Q: What does HSE06 give for ordered Hf₀.₂₅Zr₀.₇₅N (#12) (+1.5% strain applied along the [100] axis)?
A: The DOS within ~0.2 eV of EF is 0.244 states/eV per atom.

Q: What does r2SCAN give for ordered Hf₀.₅Zr₀.₅MoSi (#31)?
A: The compression modulus is 192 GPa.

Q: What does r²SCAN+rVV10 give for Ti2SnS3Se3 (P3m1)?
A: The lattice parameter a is 3.570 angstrom, the c lattice constant is 17.96 angstrom, the calculated density is 4.586 g/cc, the average nearest-neighbor distance is 2.529 angstrom, the d_min(Se–first shell) is 2.557 angstrom and the first-shell Se bond distance (max.) is 2.582 angstrom.

Q: What does LDA give for Ti₃Co₃GeSi₂ (#174)?
A: The DOS within ~0.2 eV of EF is 0.785 states/eV per atom.

Task: estimate the MACE-MPA-0 (machine-learned potential) result for HfTaNb (#156).
Answer: compression modulus 140 GPa

Q: What does SG4 give for MgCdHgTe₃ (#20)?
A: The reciprocal of the direction-averaged inverse hole effective mass is 0.175 m_e, the arithmetic mean of the Voigt and Reuss shear moduli is 12.54 GPa, the VRH-averaged elastic modulus E is 34.00 GPa, the Poisson's ratio νH in the Hill approximation is 0.356 and the polycrystalline longitudinal elastic wave velocity vl is 3.093 km/s.

Q: What does PBEsol give for Ag₄Cd₄Bi (#139)?
A: The E_form is 0.0 eV atom⁻¹.

Task: estimate the BEEF-vdW result for niobium metal.
Answer: DOS within ~0.2 eV of EF 1.603 states/eV per atom and average Fermi velocity 5.352 10⁵ m/s

Q: What does PBEsol give for Nb₄MnRu (#38)?
A: The cell volume per atom is 16 Å^3/atom.

Task: estimate the MACE-MPA-0 (machine-learned potential) result for L12 Fe₃Pt (+1.5% strain applied along the [110] axis).
Answer: cell volume per atom 13 Å^3/atom
Experimentally, unstrained Fe3Pt (Pm-3m) has a volume of 12.97 Å³/atom (diffraction).

Q: What does optB86b-vdW give for Ru2Sn3Pb (Fmm2)?
A: The E_form is -0.1 eV atom⁻¹.

Task: estimate the r²SCAN+rVV10 result for Mg₂CdCl₆ (#12).
Answer: electron band mass 0.53 m_e

Task: estimate the r2SCAN result for NbPt₆Ga (#123).
Answer: single-crystal elastic constant C33 340.9 GPa, single-crystal elastic constant C44 103.0 GPa, Poisson's ratio νH in the Hill approximation 0.338, polycrystalline longitudinal elastic wave velocity vl 4.545 km/s, shear sound speed (polycrystalline) 2.247 km/s and θD from the mean sound velocity 302.0 K

Q: What does PET-OMat-S (machine-learned potential) give for MnFePd2Ni4 (P4/mmm) (+0.5% biaxial strain in the (001) plane)?
A: The cell volume per atom is 12 Å^3/atom.

Task: estimate the HSEsol+SOC result for elemental bismuth-IV ((010)-plane biaxial strain: -0.75%).
Answer: calculated bandgap energy 0.0 eV
In experiments on Bi (phase not stated), the band gap is 0.8 eV (monolayer, planar honeycomb bonded to SiC(0001), topologically nontrivial gap).

Q: What does HSE06 give for TiNi₅ (#65) ((001)-plane biaxial strain: +1.5%)?
A: The DOS within ~0.2 eV of EF is 0.490 states/eV per atom, the total energy per atom referenced to zero strain is 4.119 meV/atom and the mean in-plane stress (negative in compression) is 3.650 GPa.